Computed values

At the PET-OMat-S (machine-learned potential) level, L10 HgPt shows a formation energy from the elements of 0.06 eV/atom.
At the PBEsol level, ordered HgS0.5Te0.5 (Pmmn, #59) shows a lattice parameter along the a axis of 3.979 angstrom, a b-axis lattice constant of 5.846 angstrom, a unit-cell parameter c of 8.162 angstrom, a ρ_calc of 9.810 g cm⁻³, an average nearest-neighbour interatomic distance of 2.752 angstrom and a shortest interatomic distance involving Hg of 2.649 angstrom.
At the PBEsol level, SnTi2Ba3O9 (P4/mmm, #123) (at 8 GPa) shows a conduction-band effective mass of 0.62 m_0.
At the PET-OMAD-S+D3(BJ) (machine-learned potential) level, LaYO3 (P3m1) (-0.75% uniaxial strain along [0001]) shows a V/N of 14.5 Å³ per atom.
At the SCAN level, Mn2BaP2 (I4/mmm, #139) shows a net magnetization of 0.68 μB/atom.
At the PBEsol level, ZnSiO3 (Imm2) (+1.2% biaxial strain in the (100) plane) shows a harmonic average of the effective mass of holes over crystal directions of 0.963 m_0, a ΔE vs. the undeformed cell of 3.306 meV per atom and a mean biaxial stress (tension positive) of 5.345 GPa.
According to r2SCAN+D3(BJ), orthorhombic tridymite (SiO2) (C222_1, #20) has a conduction-band effective mass of 0.54 m_0. Measurements on SiO2 (amorphous) find an electron mass of 0.5 m_e (film, tunnelling effective mass, thermally grown thin oxide, Fowler-Nordheim tunnelling).
According to PBE0@PBE, InGaAlP3 (Cm) (+1% uniaxial strain along [010], other dimensions held) has a calculated energy gap of 2.87 eV.
According to r²SCAN, ordered W0.4Mo0.6 (Fmmm, #69) has a mean density of states in a window of roughly ±0.2 eV centred on EF of 0.497 states/eV per atom.
At the LDA level, Ti2CCl2 (P-3m1, #164) shows a mean density of states in a window of roughly ±0.2 eV centred on EF of 0.326 states/eV per atom.
At the rev-vdW-DF2 level, MoSbBr (P-6m2, #187) shows a V/N of 22.5 Å³ per atom.
At the PBEsol level, NiPtAg6Cu8 (Pm) shows a lattice parameter along the a axis of 4.666 angstrom, a b-axis lattice constant of 2.706 angstrom, a unit-cell parameter c of 17.34 angstrom, a ρ_calc of 10.73 g cm⁻³, an average nearest-neighbour interatomic distance of 2.571 angstrom and a β (conventional cell) of 94.78 °.
At the mBJ level, Zr2ScKO6 (Amm2, #38) shows a conduction-band effective mass of 1.67 m_0.
According to PBEsol+U, MnSrO3 (P6_3/mmc, #194) (on the lattice of BaMnO3) has a net magnetization of 0.60 μB/atom.
According to PBEsol, Ni3Mo2P (P6_3/mmc, #194) has a lattice parameter along the a axis of 4.697 angstrom, a unit-cell parameter c of 7.317 angstrom, a ρ_calc of 9.477 g cm⁻³, an average nearest-neighbour interatomic distance of 2.410 angstrom, a minimum distance from P to its nearest neighbors of 2.284 angstrom and a first-shell P bond distance (max.) of 2.284 angstrom. In experiments on it, a = 4.688, c = 7.601 Å (MgZn2 type, X-ray diffraction) and the density is 9.15 g/cm³ (MgZn2 type, X-ray density, X-ray diffraction).
According to HSE06, BiFeO3 (R3c) (spins ferromagnetic) has a largest local magnetic moment (spin contribution) of 4.010 Bohr magnetons. In the lab, BiFeO3 (R3c) shows an ordered moment of 3.9 μB (for Fe, give or take 0.2, including the spin that spreads onto neighbouring oxygen, at 5 K, by inelastic neutron scattering, on a single crystal).
According to r²SCAN, ReGe2 (C2/m, #12) has a V/N of 16.1 Å³ per atom.
At the PBEsol level, ZnS (P3m1, #156) shows a lattice parameter along the a axis of 3.788 angstrom, a unit-cell parameter c of 30.96 angstrom, a ρ_calc of 4.205 g cm⁻³, an average nearest-neighbour interatomic distance of 2.320 angstrom and a shortest interatomic distance involving Zn of 2.319 angstrom. In the lab, ZnS (phase not stated) shows a density of 4.1 g/cm³.
According to LDA, a nanosheet of ordered Hf0.5Zr0.5Se2 (+3% uniaxial strain along a shortest lattice vector) has a ΔE vs. the undeformed cell of 7.183 meV per atom and a uniaxial stress as force per unit width (positive for tension) of 1.982 N/m.
According to PBE, Co4MgS6 (R-3, #148) has a calculated energy gap of 0.00 eV.
According to PBEsol, Sn2Sb2Te5 (P-1, #2) (P-1 order with 50% unlike pairs) has a formation energy from the elements of -0.15 eV/atom.
At the PBEsol level, Sn2PtY (P4/mmm, #123) shows a mean density of states in a window of roughly ±0.2 eV centred on EF of 0.497 states/eV per atom.
At the GW (G₀W₀@PBE) level, OsTeSe (Pmn21) shows a calculated minimum direct band gap of 0.953 eV.
According to MACE-MPA-0 (machine-learned potential), CrZr2Si6 (C222, #21) (-3.6% biaxial strain in the (100) plane) has a ΔE vs. the undeformed cell of 45.72 meV per atom and a mean biaxial stress (tension positive) of -14.61 GPa.
According to GW (G₀W₀@PBE), CrWSe4 (P-6m2, #187) (+3% shear strain between [1-100] and [0001]) has a calculated energy gap of 0.95 eV.
At the PBEsol level, Fe2PtPd3Ni2 (Pmm2) (-0.8% biaxial strain in the (001) plane) shows a net magnetization of 1.13 μB/atom.
At the PBE level, ordered In0.25Ga0.25Sc0.5N (P3m1, #156) (on the lattice of InGaAl2N4) shows an average nearest-neighbour interatomic distance of 1.966 angstrom and a mean Sc-site bond distance (CN = 4) of 1.995 angstrom.
At the PET-OMat-S (machine-learned potential) level, AlCu2Pt (R3m, #160) (remark: without LO-TO splitting) shows a maximum zone-center phonon frequency (no LO-TO splitting) of 280 1/cm.
At the HSE06@PBE level, GaAs (R-3m, #166) shows a calculated energy gap of 0.75 eV. Experiment gives GaAs (phase not stated) a band gap of 1.42 eV (crystalline material).
At the LAK level, Ag3InO2 (Cmme, #67) shows a calculated energy gap of 0.00 eV.
According to PET-OMat-S (machine-learned potential), ordered PtGe0.5Si0.5 (Pmc2_1, #26) (-4.5% uniaxial strain along [010], other dimensions held) has a ΔE vs. the undeformed cell of 25.34 meV per atom and a σ (uniaxial, tension positive) of -11.93 GPa.
According to PET-OMAD-S+D3(BJ) (machine-learned potential), Cd3HgTe4 (P3m1) (+1% biaxial strain in the (0001) plane, other dimensions held) has a ΔE vs. the undeformed cell of 2.061 meV per atom and a mean biaxial stress (tension positive) of 0.972 GPa.